Calculated properties

CH<sub>3</sub>Cl (Cmc2<sub>1</sub>) by HSE06+BSE => lowest direct exciton binding energy 2.702 eV, energy of the lowest optically active exciton 6.003 eV, real part of the complex refractive index at 589 nm with excitonic effects 1.637
Ta<sub>2</sub>Cu<sub>3</sub> (I4/mmm) by v2-sregTM => density of electronic states g(E) within roughly 0.2 eV on either side of the Fermi level 0.843 states/eV per atom
CoPd<sub>3</sub>Fe<sub>3</sub> (R3m) by r2SCAN => magnetic moment per atom 1.71 μB/atom
AuRh7 (Fm-3m), +2.4% uniaxial strain along [110], other dimensions held by LDA => density of electronic states g(E) within roughly 0.2 eV on either side of the Fermi level 1.750 states/eV per atom
lutetium nickelate (LuNiO<sub>3</sub>) (Pnma), +4.5% shear strain between [010] and [100] by HSE06 => density of electronic states g(E) within roughly 0.4 eV on either side of the Fermi level 0.088 states/eV per atom, spin polarisation in the vicinity of the Fermi level 100 %, largest single-site spin moment (m<sub>max</sub>) 1.164 μ_B; vs experimental value: LuNiO3 (Pnma): ordered moment = 1.4 μB (for Ni, the larger of two Ni sites' moments, at 2 K, by neutron diffraction, on a powder)
Sc<sub>2</sub>In<sub>3</sub>Ga<sub>2</sub>N<sub>7</sub> (I4mm), at 2 GPa by r2SCAN => volumetric strain -0.975 %
LaYTa<sub>2</sub>O<sub>8</sub> (P2) by mBEEF => calculated smallest valence-to-conduction band gap at the same k-point 4.640 eV
CsK<sub>2</sub>AsO<sub>4</sub> (I-42m) by HSE06 => calculated smallest valence-to-conduction band gap at the same k-point 5.218 eV, direction-averaged hole mass m<sub>h</sub> (harmonic mean) 3.732 mₑ
VMoS<sub>2</sub>Se<sub>2</sub> (C2/m) by rev-vdW-DF2 => mean atomic volume 18.7 Å^3/atom
BaPd<sub>5</sub> (P6/mmm) by PBEsol => formation energy -0.32 eV/atom
HfTiW<sub>2</sub>C<sub>3</sub> (Cm), on the lattice of TiNbW2C3 by mBEEF => density of electronic states g(E) within roughly 0.2 eV on either side of the Fermi level 0.324 states/eV per atom
CuGeSbSe (R3m) by MACE-MPA-0 (machine-learned potential) => mean atomic volume 25.3 Å^3/atom
TiWAlC (P-3m1), on the lattice of TiCrAlC by optB88-vdW => density of electronic states g(E) within roughly 0.2 eV on either side of the Fermi level 0.317 states/eV per atom
V<sub>2</sub>MoSe<sub>2</sub>Te<sub>4</sub> (P3m1), on the lattice of Nb2MoSe2Te4 by HSE06 => largest single-site spin moment (m<sub>max</sub>) 1.431 μ_B
Cd2ZnS2Se (Imm2) by PBEsol => direction-averaged hole mass m<sub>h</sub> (harmonic mean) 0.262 mₑ
Hf<sub>2</sub>Co<sub>6</sub>B (Fm-3m) by r2SCAN => density of electronic states g(E) within roughly 0.2 eV on either side of the Fermi level 0.295 states/eV per atom, spin polarisation in the vicinity of the Fermi level -84.87 %, largest single-site spin moment (m<sub>max</sub>) 0.664 μ_B
AgCu<sub>2</sub>Cl<sub>4</sub> (P-42m), at 1 GPa by PBEsol => mean atomic volume 21.8 Å^3/atom
C14 Laves phase TiCr<sub>2</sub>, -3% biaxial strain in the (0001) plane by r2SCAN => out-of-plane strain ε<sub>⊥</sub> for the (0001) orientation 3.456 %
cubic perovskite rubidium cadmium fluoride by r2SCAN => median photon energy hν for optical transitions 14.82 eV
ThSnSe<sub>3</sub> (P2<sub>1</sub>/m) by r2SCAN => polycrystalline transverse sound velocity 1.943 km s⁻¹, elastic-constant Debye temperature T<sub>D</sub> 209.2 K
Rb4KNaAs2 (P-6m2) by PET-OMAD-S (machine-learned potential) (remark: without LO-TO splitting) => highest optical phonon frequency at Γ 148 cm^-1
MoAg (R-3m) by EAM (force field) => mean atomic volume 17.4 Å^3/atom
CuAg<sub>3</sub>V<sub>4</sub>O<sub>12</sub> (Immm), -3% biaxial strain in the (001) plane by PBEsol (remark: doubtful: the average over energy may be far from the value at the Fermi level itself, and can even change the other way) => density of electronic states g(E) within roughly 0.4 eV on either side of the Fermi level 0.346 states/eV per atom
thiogallate-type cadmium aluminum selenide by HSE06@PBE => calculated VBM–CBM gap 2.97 eV; vs experimental value: band gap = 2.95 eV (single crystal, 295 K, transmittance and reflectance)
orthorhombic SrSnO3 (Pnma) by r2SCAN => electron effective mass m* 0.36 mₑ
ZrW2TaSi4 (C2/m) by PBEsol => density of electronic states g(E) within roughly 0.2 eV on either side of the Fermi level 0.591 states/eV per atom
SrY<sub>2</sub>H<sub>8</sub> (P4/mmm) by vdW-DF-C09 => mean atomic volume 14.4 Å^3/atom
RbKNaP (P6<sub>3</sub>mc) by HSE06 => formation energy -0.27 eV/atom
Co3CuSe4S4 (C2/m) by PET-MAD-S 1.6 (machine-learned potential) => mean atomic volume 17.1 Å^3/atom
InGeP (P3m1) by r2SCAN => mean nearest-neighbor separation 2.611 angstrom, a-axis length 3.734 angstrom, cell parameter along the c axis 5.240 angstrom
Mg<sub>3</sub>NbIr<sub>4</sub> (I4/mmm) by HISS => calculated VBM–CBM gap 0.00 eV
Pd<sub>3</sub>Si<sub>4</sub> (C2/m), -1% biaxial strain in the (001) plane by PBEsol => density of electronic states g(E) within roughly 0.2 eV on either side of the Fermi level 0.320 states/eV per atom, average of the two in-plane principal stresses (tension taken as positive) -1.676 GPa